First-principles data

magnesium germanium nitride (space group Cm)
functional: r2SCAN0
computed bandgap: 3.8 eV
measured: MgGeN2 (Pna21): band gap 4.28 eV (film, optical transmittance)